Measurements on BaS3 (P-421m) find a band gap of 2.51 eV (nanostructure, diffuse reflectance).
Q: What does mBJ give for BaS₃ (P4̄2₁m) (-1% (110) biaxial strain)?
A: The computed band gap is 2.25 eV.

Measurements on Si (P63/mmc) find a band gap of 1.2 eV (4-layer polytype, optical transmission).
Q: What does mBJ give for lonsdaleite Si?
A: The computed band gap is 1.11 eV.

Task: estimate the GGA-PBEsol result for antifluorite Na₂Se (-0.5% (111) biaxial strain).
Answer: computed band gap 2.02 eV

In the lab, unstrained SiC (6H, P63mc) shows a band gap of 3.0 eV (300 K).
Task: estimate the PBE0@PBE result for 6H-SiC (P6₃mc) (under uniaxial strain of -0.8% in the [0001] direction).
Answer: computed band gap 3.54 eV

When Si0.5Ge0.5 (alloy, amorphous) is measured, the optical gap is 1.43 eV (film, hydrogenated a-Si,Ge:H, about 50 at.% Ge, magnetron sputtered, Tauc plot).
Task: estimate the GW (G0W0@PBE) result for wurtzite Si₀.₅Ge₀.₅ (P6₃mc).
Answer: computed band gap 0.86 eV

Task: estimate the GGA-PBEsol result for Al₂MoTi (I4/mmm).
Answer: computed band gap 0.00 eV

When SnO2 (P42/mnm) is measured, the band gap is 3.7 eV (rutile).
Task: estimate the AM05 result for rutile SnO2 (P42/mnm).
Answer: computed band gap 0.30 eV

Q: What does GGA-PBE give for Al₂InNAs₂ (I4̄m2) (+1% (001) biaxial strain)?
A: The computed band gap is 0.00 eV.

Task: estimate the r²SCAN result for RuCuAgTi (P4mm) (with the lattice vectors of TiAgCuAl).
Answer: computed band gap 0.00 eV

In experiments on unstrained Mo3Si (Pm-3n), the band gap is 0 eV (a metal, no gap).
Task: estimate the r²SCAN result for A15 Mo₃Si (Pm3̄n) (with the lattice vectors of Mo₃Ge).
Answer: computed band gap 0.00 eV

Task: estimate the GGA-PBE result for Na4HCl3 (Pm-3m).
Answer: computed band gap 4.07 eV

In the lab, GaP (F-43m) shows a band gap of 2.26 eV (cubic, 300 K).
Q: What does MS2 give for zinc-blende GaP (F-43m)?
A: The computed band gap is 1.94 eV.

Experimentally, VAs (Pnma) has a band gap of 0 eV (metallic, no gap).
Task: estimate the GGA-PBEsol result for VAs (P63/mmc).
Answer: computed band gap 0.00 eV

Q: What does HSE06@PBE give for niningerite (MgS) ([110], [001] shear strain component = +4.5%)?
A: The computed band gap is 3.64 eV.

Task: estimate the optB86b-vdW result for AlB2-type ZrB2 (P6/mmm) (+1% biaxial strain in the (10-10) plane, other dimensions held).
Answer: computed band gap 0.00 eV

When AlAs (F-43m) is measured, the band gap is 2.16 eV (approximate).
Q: What does LDA give for zinc blende AlAs?
A: The computed band gap is 1.31 eV.

Q: What does PBEsol+SOC give for TiZr₂C₃ (P3̄m1)?
A: The computed band gap is 0.00 eV.

Experimentally, unstrained ZnS (2H, P63mc) has a band gap of 3.91 eV (2 K, gap at Gamma).
Task: estimate the LDA result for hexagonal ZnS (+1.5% (0001) biaxial strain).
Answer: computed band gap 2.15 eV

Task: estimate the GGA-PBEsol result for ZnCdC2O6 (R-3).
Answer: computed band gap 3.24 eV

Q: What does WC give for HfZr2CN2 (P-3m1)?
A: The computed band gap is 0.00 eV.

Q: What does HSE06@PBE give for ordered PbSe₀.₂₅S₀.₇₅ (Pm3̄m)?
A: The computed band gap is 0.62 eV.

When unstrained CaF2 (Fm-3m) is measured, the band gap is 12.0 eV (298 K).
Task: estimate the PBE0@PBE result for CaF₂ (Fm3̄m) (+4.5% (001) biaxial strain).
Answer: computed band gap 9.60 eV

Task: estimate the LDA result for MgKAs (P4/nmm).
Answer: computed band gap 1.26 eV

Measurements on unstrained ZnO (zinc blende, F-43m) find a band gap of 3.27 eV.
Task: estimate the GW (G0W0@PBE) result for ZnO (F4̄3m) (+1.5% (001) biaxial strain).
Answer: computed band gap 1.72 eV

Q: What does LDA give for HfNb₂CN₂ (I4/mmm)?
A: The computed band gap is 0.00 eV.

Task: estimate the HSE06@PBE result for Al₂BAs₃ (P3m1) ([11̄00], [0001] shear strain component = +1.2%).
Answer: computed band gap 1.14 eV

Q: What does HSE06@PBE give for K₂ClF (P4/mmm)?
A: The computed band gap is 6.97 eV.

In the lab, OsSi (P213) shows a band gap of 0.34 eV (cubic FeSi type, 300 K).
Task: estimate the GGA-PBEsol result for FeSi-type OsSi.
Answer: computed band gap 0.51 eV

Q: What does GGA-PBEsol give for ordered Ta₁.₅Nb₀.₅C (P3m1)?
A: The computed band gap is 0.00 eV.

Task: estimate the WC result for HgCd₂S₂Se (I4̄m2).
Answer: computed band gap 0.19 eV

Task: estimate the r²SCAN result for TaMo (Pm-3m).
Answer: computed band gap 0.00 eV

Q: What does GGA-PBEsol give for AlBPSb (P3m1) (under uniaxial strain of +0.8% in the [0001] direction)?
A: The computed band gap is 0.56 eV.